* FeCoPd₂ [F4̄3m, cubic]: r2SCAN V/N 14 A^3/atom
* MnCd3O4 [Pm-3m]: PBE (remark: not the ground state) V/N 13 A^3/atom
* alpha-Sn [Fd3̄m, cubic], under uniaxial strain of +3% in the [111] direction: GFN1-xTB (tight binding) V/N 35 A^3/atom [measured: unstrained Sn (Fd-3m): volume = 34.19 Å³/atom (diffraction)]
* ordered Ge₀.₅Si₂.₅N₄ [Pm, monoclinic], +3% biaxial strain parallel to (001): MACE-MPA-0 (machine-learned potential) V/N 11 A^3/atom
* GeO2 [I41/amd]: LDA V/N 10 A^3/atom [measured: GeO2 (P42/mnm): volume = 9.26 Å³/atom (diffraction)]
* LiInTe₂ [Fd3̄m, cubic]: MACE-MPA-0 (machine-learned potential) V/N 28 A^3/atom
* tetragonal BaTiO₃ [P4mm, tetragonal]: PBEsol V/N 13 A^3/atom [measured: volume = 12.86 Å³/atom (diffraction)]
* spinel FeCr₂O₄, -2% biaxial strain parallel to (001): MACE-MPA-0 (machine-learned potential) V/N 11 A^3/atom [measured: unstrained FeCr2O4 (Fd-3m): volume = 10.50 Å³/atom (diffraction)]